Compound, Symmetry, System, lab value, Method, Remark, Result
SnNa2MgSSe3, Cm, -, -, HSE06, -, calculated bandgap 2.03 eV
Pd3Cu2Ag, P-3m1, -, -, rSCAN, -, N(E) within ~0.4 eV of E_F 0.950 states/eV per atom
Be3Hg2S3Te2, R3m, -, -, r²SCAN, -, volume 22.0 Å3/atom
Ti2La2SiO9, C2/m, -, volume 12.42 Å³/atom (diffraction), r²SCAN+D3(BJ)-ATM, -, volume 12.4 Å3/atom
Zn3InGaSe6, R3m, -, -, MACE-MPA-0 (machine-learned potential), -, volume 25.6 Å3/atom
CdCu2GeSeTe3, Cm, "biaxially strained by +1.5% in the (001) plane, cell otherwise fixed", -, MACE-MPA-0 (machine-learned potential), without LO-TO splitting, ω_max(Γ) 201 cm-1
LaCuIrP2, I-4m2, -, -, PBEsol, -, "density 9.316 g/cc; mean nearest-neighbor separation 2.531 Å; a-axis lattice constant 4.025 Å; unit-cell parameter c 10.04 Å; ⟨d_NN⟩ (Cu site, 4-fold coordination) 2.389 Å"
layered LCO, -, under uniaxial strain of +2.4% in the [1-100] direction, "unstrained LiCoO2 (R-3m): volume 8.04 Å³/atom (298 K, diffraction)", SCAN+rVV10, -, volume 8.0 Å3/atom
Zn2MgF6, P-31m, at 12 GPa, -, r²SCAN, -, volume change -8.928 %
Al2GaP3, Imm2, under uniaxial strain of +1% in the [100] direction, -, PBEsol, without LO-TO splitting, ω_max(Γ) 438 cm-1
KNa2BP2, I4/mmm, -, -, r²SCAN, -, formation energy from the elements -0.49 eV atom⁻¹
ordered In0.5Ga0.5P0.25As0.75, Pmm2, -, -, LDA, -, volume 24.2 Å3/atom